1. ZrPtGe (space group No. 216): HSE06@PBE calculated bandgap 1.44 eV
2. TiNb (space group No. 221): DFT (PBEsol) E_f 0.07 eV/atom
3. zinc-blende indium phosphide, under uniaxial strain of -2.25% in the [001] direction: revPBE calculated bandgap 0.34 eV; vs experimental value: unstrained InP (zincblende, F-43m): band gap = 1.34 eV (300 K, direct)
4. Ta2WIr (space group No. 123): r2SCAN meta-GGA bulk elastic modulus 274 GPa
5. fluorite-type PtAl2 (space group Fm-3m), +3% biaxial strain in the (110) plane: PBE+rVV10L mean atomic volume 17.7 Å3/atom; vs experimental value: unstrained PtAl2 (Fm-3m): volume = 17.20 Å³/atom (diffraction)
6. ordered In0.5Al0.5N (space group No. 156): DFT (PBEsol) G_VRH 75.99 GPa, Hill-averaged Young's modulus 197.2 GPa, elastic stiffness coefficient c11 263.8 GPa, elastic stiffness coefficient c12 109.5 GPa, elastic stiffness coefficient c13 96.18 GPa
7. ordered ScAs0.75P0.25 (space group No. 221): DFT (PBEsol) G_VRH 59.34 GPa, Hill-averaged Young's modulus 147.5 GPa, max. Γ phonon freq. (computed cell) 274.9 cm^-1, E_mix (ref. ScAs and ScP, both Fm-3m) 8.912 meV per atom, Poisson's ratio (Voigt–Reuss–Hill average) 0.243, longitudinal wave speed c_L in a polycrystal 6.122 km s⁻¹
8. YC6 (space group Pm-3m): r2SCAN meta-GGA (remark: doubtful) density 3.994 g/cm³, C-site bond length averaged over the 5 nearest neighbours 1.820 Å